Calculated properties

When RbNa(BH4)2 (P3m1) is calculated with HSE06, the calculated smallest direct band-gap energy Eg,dir is 7.47 eV and the calculated band gap with SOC is 7.46 eV.
We ran HSE06 on Rb3IO5 (Cmcm) and found that its calculated smallest direct band-gap energy Eg,dir is 3.90 eV, its calculated band gap with SOC is 3.91 eV and its calculated direct gap Eg,dir with spin-orbit coupling included is 3.91 eV.
When PtS-type platinum monoxide is calculated with HSE06, the calculated smallest direct band-gap energy Eg,dir is 1.03 eV, the calculated band gap with SOC is 0.97 eV and the calculated direct gap Eg,dir with spin-orbit coupling included is 0.97 eV. As measured, PtO (phase not stated) has a band gap of 1.3 eV (anodic passive film on the metal).
When orthorhombic cesium tetrahydroaluminate is calculated with GW (G0W0 from r2SCAN), the calculated smallest direct band-gap energy Eg,dir is 8.23 eV, the quasiparticle renormalization factor Z at the VBM is 0.79, the quasiparticle renormalization factor Z at the CBM is 0.85, the calculated band gap with SOC is 8.17 eV and the calculated direct gap Eg,dir with spin-orbit coupling included is 8.23 eV.
We ran r2SCAN on Na4OsH6 (R-3c, No. 167) and found that its calculated smallest direct band-gap energy Eg,dir is 2.56 eV and its calculated band gap with SOC is 2.25 eV.
When Tl2HgCl4 (Pbam, No. 55) is calculated with HSE06, the calculated smallest direct band-gap energy Eg,dir is 3.36 eV, the calculated band gap with SOC is 3.34 eV and the calculated direct gap Eg,dir with spin-orbit coupling included is 3.34 eV.
We ran HSE06 on TlAuBr2 (C2/m, No. 12) and found that its calculated smallest direct band-gap energy Eg,dir is 3.31 eV, its calculated band gap with SOC is 2.70 eV and its calculated direct gap Eg,dir with spin-orbit coupling included is 3.10 eV.
We ran HSE06 on CsHgHF6 (Cm, No. 8) and found that its calculated smallest direct band-gap energy Eg,dir is 2.05 eV, its calculated band gap with SOC is 2.06 eV and its calculated direct gap Eg,dir with spin-orbit coupling included is 2.10 eV.
When NaFeAlH6 (P312, No. 149) is calculated with HSE06, the calculated smallest direct band-gap energy Eg,dir is 3.51 eV and the calculated band gap with SOC is 3.46 eV.
We ran HSE06 on barium zirconium selenide (Pnma, No. 62) and found that its calculated smallest direct band-gap energy Eg,dir is 1.36 eV, its calculated band gap with SOC is 1.18 eV and its calculated direct gap Eg,dir with spin-orbit coupling included is 1.18 eV.
When Tl2SnAs2S6 (P-3, No. 147) is calculated with HSE06, the calculated smallest direct band-gap energy Eg,dir is 1.80 eV, the calculated band gap with SOC is 1.65 eV and the calculated direct gap Eg,dir with spin-orbit coupling included is 1.78 eV. In the lab, it shows an optical gap of 1.68 eV (at an unstated temperature, by diffuse reflectance) and a band gap of 1.68 eV (powder, diffuse reflectance).
When Rb2Na3IO6 (C2/m, No. 12) is calculated with HSE06, the calculated smallest direct band-gap energy Eg,dir is 4.12 eV, the calculated band gap with SOC is 3.97 eV and the calculated direct gap Eg,dir with spin-orbit coupling included is 4.12 eV.
When Na2VOF5 (P1, No. 1) is calculated with HSE06, the calculated smallest direct band-gap energy Eg,dir is 4.97 eV and the calculated band gap with SOC is 4.96 eV.
When Cs3La2NpSe6 (C2/m, No. 12) is calculated with HSE06, the calculated smallest direct band-gap energy Eg,dir is 2.09 eV.
We ran HSE06 on ThPa2O7 (R-3m) and found that its calculated smallest direct band-gap energy Eg,dir is 4.69 eV, its calculated band gap with SOC is 4.45 eV and its calculated direct gap Eg,dir with spin-orbit coupling included is 4.55 eV.
When Pb8Cd(BO3)6 (R-3, No. 148) is calculated with HSE06, the calculated smallest direct band-gap energy Eg,dir is 4.13 eV, the calculated band gap with SOC is 3.94 eV and the calculated direct gap Eg,dir with spin-orbit coupling included is 4.02 eV.
We ran HSE06 on Na3LiSn2O6 (C2/m, No. 12) and found that its calculated smallest direct band-gap energy Eg,dir is 4.67 eV, its calculated band gap with SOC is 4.49 eV and its calculated direct gap Eg,dir with spin-orbit coupling included is 4.67 eV.
We ran GW (G0W0 from r2SCAN) on wolframite-type scandium orthoniobate (P2/c, No. 13) and found that its calculated smallest direct band-gap energy Eg,dir is 5.52 eV, its quasiparticle renormalization factor Z at the VBM is 0.75, its quasiparticle renormalization factor Z at the CBM is 0.79, its calculated band gap with SOC is 5.48 eV and its calculated direct gap Eg,dir with spin-orbit coupling included is 5.52 eV. As measured, ScNbO4 (P2/c) has a band gap of 4.8 eV (monoclinic wolframite-type, powder, UV-vis diffuse reflectance).
We ran HSE06 on RaTc2O8 (C2/m, No. 12) and found that its calculated smallest direct band-gap energy Eg,dir is 4.79 eV, its calculated band gap with SOC is 4.65 eV and its calculated direct gap Eg,dir with spin-orbit coupling included is 4.79 eV.
We ran HSE06 on Sn6GeF16 (C2/c) and found that its calculated smallest direct band-gap energy Eg,dir is 4.70 eV, its calculated band gap with SOC is 4.69 eV and its calculated direct gap Eg,dir with spin-orbit coupling included is 4.69 eV.
We ran HSE06 on C4H2BrIN2 (Pnma, No. 62) and found that its calculated smallest direct band-gap energy Eg,dir is 4.05 eV, its calculated band gap with SOC is 3.83 eV and its calculated direct gap Eg,dir with spin-orbit coupling included is 4.00 eV.
When Ba2YPuO6 (C2/m) is calculated with HSE06, the calculated smallest direct band-gap energy Eg,dir is 3.11 eV.
We ran GW (G0W0 from r2SCAN) on MgCdSi2As4 (I-4, No. 82) and found that its calculated smallest direct band-gap energy Eg,dir is 2.12 eV, its quasiparticle renormalization factor Z at the VBM is 0.77, its quasiparticle renormalization factor Z at the CBM is 0.79, its calculated band gap with SOC is 2.04 eV and its calculated direct gap Eg,dir with spin-orbit coupling included is 2.07 eV.
We ran HSE06 on Ba2LuReO6 (Fm-3m) and found that its calculated smallest direct band-gap energy Eg,dir is 1.30 eV.